When CrPt6In (space group P4/mmm) is calculated with DFT (r2SCAN), the a-axis length is 3.957 angstrom and the unit-cell edge length c is 7.916 angstrom.
When ZrPtSi₂ (space group Cmcm, orthorhombic) is calculated with DFT (r2SCAN), the a-axis length is 3.768 angstrom, the unit-cell parameter b is 17.84 angstrom and the unit-cell edge length c is 3.910 angstrom.
We ran DFT (r2SCAN) on substitutional phosphorus on the sulfur site (P_{S}) in CaCu₂GeS₄ (space group I4̄2m, tetragonal) (on 1 of 16 sublattice sites) and found that its a-axis length is 5.956 angstrom, its unit-cell edge length c is 9.143 angstrom, its average nearest-neighbor distance at the 3-coordinate dopant site is 2.241 angstrom and its relative change in volume per atom is -0.671 %.
As measured, RbCrS2O8 (P-3) has a = 4.785, c = 8.368 Å (298 K, neutron powder diffraction). When RbCrS2O8 (space group P-3) is calculated with DFT (r2SCAN), the a-axis length is 4.801 angstrom and the unit-cell edge length c is 8.371 angstrom.
We ran DFT (r2SCAN) on TiNbWO8 (space group Amm2) and found that its a-axis length is 3.830 angstrom, its unit-cell parameter b is 6.612 angstrom and its unit-cell edge length c is 10.15 angstrom.
When substitutional magnesium on the manganese site (Mg_{Mn}) in Mn₃Fe₂Si₃ (space group P6₃/mcm, hexagonal) (on 1 of 12 sublattice sites) is calculated with DFT (PBEsol) (remark: doubtful), the a-axis length is 6.670 angstrom, the unit-cell edge length c is 4.618 angstrom, the average nearest-neighbor distance at the 15-coordinate dopant site is 2.756 angstrom and the relative change in volume per atom is 4.223 %.
When substitutional zirconium on the niobium site (Zr_{Nb}) in NbRuCo₄ (space group F4̄3m, cubic) (on 1 of 4 sublattice sites) is calculated with DFT (PBEsol), the a-axis length is 6.616 angstrom, the average nearest-neighbor distance at the 16-coordinate dopant site is 2.805 angstrom and the relative change in volume per atom is 1.121 %.
When substitutional lanthanum on the cerium site (La_{Ce}) in CeMnNi₄ (space group F4̄3m, cubic) (on 1 of 4 sublattice sites) is calculated with DFT (PBEsol), the a-axis length is 6.872 angstrom, the average nearest-neighbor distance at the 16-coordinate dopant site is 2.918 angstrom and the relative change in volume per atom is 1.184 %.
We ran DFT (r2SCAN) on substitutional lutetium on the tin site (Lu_{Sn}) in A15 Mo₃Sn (space group Pm3̄n, cubic) (on 1 of 8 sublattice sites) and found that its a-axis length is 5.106 angstrom, its average nearest-neighbor distance at the 12-coordinate dopant site is 2.881 angstrom and its relative change in volume per atom is 0.750 %.
When Ca substituting for Sr (site 2 of 2) in Ba3Sr4O7 (space group Immm) (1 in 8) is calculated with hybrid DFT (HSE06), the a-axis length is 3.742 angstrom, the unit-cell parameter b is 5.305 angstrom, the unit-cell edge length c is 26.33 angstrom, the average nearest-neighbor distance at the 6-coordinate dopant site is 2.559 angstrom and the relative change in volume per atom is -1.172 %.
We ran r2SCAN+D3(BJ) on substitutional phosphorus on the selenium site (P_{Se}) (site 7 of 8) in ordered Hf₀.₅Zr₀.₅SnSe₄ (space group P3m1, trigonal) (on 1 of 32 sublattice sites) and found that its a-axis length is 3.796 angstrom, its unit-cell edge length c is 24.53 angstrom, its average nearest-neighbor distance at the 3-coordinate dopant site is 2.550 angstrom and its relative change in volume per atom is -1.298 %.
When Hf₂C (space group R3̄m, rhombohedral) is calculated with DFT (r2SCAN), the a-axis length is 3.282 angstrom, the unit-cell edge length c is 15.70 angstrom, the D_calc is 12.55 g cm⁻³, the mean nearest-neighbor separation is 2.262 angstrom and the shortest interatomic distance d_min is 2.262 angstrom.
In experiments on LiI (Fm-3m), a = 6 Å (rock salt, X-ray diffraction). When lithium iodide (space group Fm3̄m, cubic) is calculated with DFT (r2SCAN), the a-axis length is 5.996 angstrom.
We ran DFT (r2SCAN) on substitutional cadmium on the scandium site (Cd_{Sc}) in MgY₂ScC (space group P4/mmm, tetragonal) (on 1 of 6 sublattice sites) and found that its a-axis length is 5.037 angstrom, its unit-cell edge length c is 4.512 angstrom, its average nearest-neighbor distance at the 2-coordinate dopant site is 2.296 angstrom and its relative change in volume per atom is -0.623 %.
When HgP2 (space group P-3m1) is calculated with rVV10, the a-axis length is 3.327 angstrom and the unit-cell edge length c is 7.538 angstrom.
When NaMnCl3 (R-3) is measured, a = 6.591, c = 18.627 Å (ilmenite type, single crystal, single-crystal X-ray diffraction). When ilmenite-type sodium manganese trichloride is calculated with DFT (r2SCAN), the a-axis length is 6.576 angstrom and the unit-cell edge length c is 18.59 angstrom.